DFT results

RuMnRe3 in C2/m by r2SCAN => formation enthalpy -0.01 eV per atom
dicalcium hexaborate (Ca2B6O11) in C2 by PBE => formation enthalpy -2.55 eV per atom; vs experiment: Ca2B6O11 (phase not stated): formation enthalpy -2.944 eV/atom (single crystal, 298 K)
ZnCdNa2Sb2 in Pmn2_1 by PBE => formation enthalpy -0.32 eV per atom
silver indium telluride (AgInTe2) in Pna2_1 by r2SCAN+rVV10 => formation enthalpy -0.32 eV per atom; vs experiment: AgInTe2 (I-42d): formation enthalpy -115.1 kJ/mol (powder, 298 K, solid-state EMF at 420-489 K)
Ca2Mn5Ge3 in I4/mmm by r2SCAN => formation enthalpy -0.37 eV per atom
Nb2Sc3N6 in C2/m by r2SCAN => formation enthalpy -1.65 eV per atom
Cd3MgNaP3 in P2_1/m by PBEsol => formation enthalpy -0.29 eV per atom
O3-cobalt dioxide by r2SCAN+rVV10 => formation enthalpy -1.04 eV per atom
YGeNbO6 in P312 by r2SCAN => formation enthalpy -2.83 eV per atom
V2Mg2Cu3O10 in P-3m1 by r2SCAN => formation enthalpy -2.03 eV per atom
ReBaRaO4 in I4mm by r2SCAN => formation enthalpy -2.42 eV per atom
Au3HgAsO4 in P1 by HSE06+D3 => formation enthalpy -0.35 eV per atom
KSr2Au3Bi3 in P63/mcm by r2SCAN => formation enthalpy -0.69 eV per atom
CmB2C2 in P4/mbm by r2SCAN => formation enthalpy -0.45 eV per atom
Ag5Ba in P6/mmm by r2SCAN => formation enthalpy -0.16 eV per atom
HgBaS2 in Pmc2_1 by r2SCAN+rVV10 => formation enthalpy -1.40 eV per atom